Calculated properties

HSE06 gives Ga3BP4 (P-4m2) ((001) plane strained biaxially by +0.75%) a theoretical E_g (direct) of 1.369 eV, an E_strained − E_unstrained of 1.137 meV per atom and an average of the two in-plane principal stresses (tension taken as positive) of 1.341 GPa.
r²SCAN0 gives alpha-Zn2V2O7 (C2/c) (-1% uniaxial strain along [001]) a theoretical E_g (direct) of 5.394 eV, an E_strained − E_unstrained of 0.515 meV per atom and a σ_uniaxial (tensile > 0) of -1.261 GPa.
DD-r²SCANH predicts that CsRb2Au3P2 (R-3m) has a theoretical E_g (direct) of 2.158 eV.
Measurements on unstrained PbSe0.5Te0.5 (alloy, Fm-3m) find a band gap of 0.3 eV (300 K, optical gap). HSE06 predicts that Pb2SeTe (R-3m) ((0001) plane strained biaxially by -3%) has a theoretical E_g (direct) of 0.813 eV, an E_strained − E_unstrained of 13.05 meV per atom and an average of the two in-plane principal stresses (tension taken as positive) of -2.244 GPa.
HISS predicts that Ag2CdSiSeTe3 (Cm) has a theoretical E_g (direct) of 1.480 eV, a VRH shear modulus G of 16.55 GPa, a Hill-averaged Young's modulus of 44.41 GPa, a polycrystalline Poisson's ratio ν (Hill average) of 0.341, a longitudinal sound speed in the polycrystalline material of 3.474 km s⁻¹ and an isotropic aggregate V_S of 1.705 km s⁻¹.
HSE06 predicts that MgSb4O8 (P-1) has a theoretical E_g (direct) of 3.023 eV.
DD-RSH-CAM predicts that InPO2S2 (P1) (constrained to the GaPO2S2 lattice) has a theoretical E_g (direct) of 5.146 eV.
rMGGAC predicts that SrGeSO6 (P312) has a theoretical E_g (direct) of 5.001 eV.
LDA gives ScTlSnBr6 (P312) (+1.5% uniaxial strain along [1-100], other dimensions held) a theoretical E_g (direct) of 2.530 eV.
Experiment gives Cu2ZnSiTe4 (tetragonal, I-42m) at ambient pressure a band gap of 1.47 eV. GW (G₀W₀@HSE06) predicts that stannite Cu2ZnSiTe4 (I-42m) (at 3 GPa) has a theoretical E_g (direct) of 1.343 eV.
r²SCAN+D3(BJ) gives BiAsSe3 (R3m) a theoretical E_g (direct) of 0.584 eV.
HSE06 gives Li2ThSnSe4 (P2/m) (-3% biaxial strain in the (001) plane) a theoretical E_g (direct) of 1.260 eV.
rVV10 predicts that BiSb3STe5 (Pm) (under uniaxial strain of +2.4% in the [001] direction, other dimensions fixed) (remark: doubtful: the gap is so narrow that the bands may be crossed or inverted) has a theoretical E_g (direct) of 0.135 eV.
LDA gives CuAl3As2Se2 (P-4m2) a theoretical E_g (direct) of 0.997 eV.
r²SCAN+rVV10 predicts that Rb3Bi3Te2SSe3 (Cm) (constrained to the K3Bi3Te2SSe3 lattice) has a theoretical E_g (direct) of 1.477 eV.
HSE06 predicts that CdPbSSe (R3m) has a theoretical E_g (direct) of 1.987 eV.
HSE06 predicts that LiSrAs (P4/nmm) has a theoretical E_g (direct) of 1.497 eV.
Experiment gives unstrained CdS (sphalerite, F-43m) a band gap of 2.42 eV (298 K). HSE06 predicts that zincblende cadmium(II) sulfide (F-43m) (under +4.5% shear between [110] and [001]) has a theoretical E_g (direct) of 1.802 eV.
When unstrained BaZrO3 (cubic perovskite, Pm-3m) is measured, the smallest direct gap is 5.3 eV (Gamma-Gamma). HSE06 predicts that barium zirconium oxide (BaZrO3) (I4/mcm) (+3% (001) biaxial strain, out-of-plane dimension fixed) has a theoretical E_g (direct) of 4.530 eV.
Experiment gives In0.5Ga0.5N (alloy, wurtzite, P63mc) a band gap of 1.75 eV (film, 295 K, optical absorption). GW (G₀W₀@PBEsol) gives InGaN2 (P3m1) (-1% uniaxial strain along [0001]) a theoretical E_g (direct) of 1.138 eV.
When AgAlS2 (I-42d) is measured, the band gap is 3.13 eV (single crystal, room-temperature gap). r²SCAN+D3(BJ)-ATM predicts that silver aluminum disulfide (AgAlS2) (R-3m) has a theoretical E_g (direct) of 2.570 eV.
In the lab, BaTiO3 (tetragonal, P4mm) shows a smallest direct gap of 3.13 eV (single crystal, 298 K, from k^2 extrapolation, optical absorption edge). HSE06 predicts that barium titanium oxide (BaTiO3) (R-3) has a theoretical E_g (direct) of 5.288 eV.
Experiment gives MgZnO2 (alloy, P63mc) a band gap of 4.5 eV (film). r²SCAN0 gives MgZnO2 (P3m1) (+2% (0001) biaxial strain, out-of-plane dimension fixed) a theoretical E_g (direct) of 4.256 eV.
As measured, SrZnO2 (Pnma) has a band gap of 3.95 eV (nanostructure, optical absorption edge). HSE06 predicts that strontium zincate (SrZnO2) (P3121) (constrained to the BaZnO2 lattice) has a theoretical E_g (direct) of 3.452 eV.
TM gives La3YO8 (Cm) a theoretical E_g (direct) of 3.660 eV.
M06-SX gives Ba2SrMg2As4 (C2/m) a theoretical E_g (direct) of 0.691 eV.
DD-r²SCANH gives titanium orthosilicate (TiSiO4) (I41/a) a theoretical E_g (direct) of 4.686 eV.
HSE06 predicts that SrCaSc4O8 (F-43m) has a theoretical E_g (direct) of 5.783 eV.
HSE06+D3(BJ) predicts that In2Ga2S3Se (P3m1) (at 3 GPa) has a theoretical E_g (direct) of 1.923 eV.
r²SCAN predicts that In4P3Sb (P-43m) has a theoretical E_g (direct) of 0.338 eV.
HSE06 predicts that ScAlN2 (P-4m2) ((001) plane strained biaxially by +1%) has a theoretical E_g (direct) of 4.153 eV.
HSE06 predicts that HfSi3C4 (R3m) has a theoretical E_g (direct) of 2.162 eV.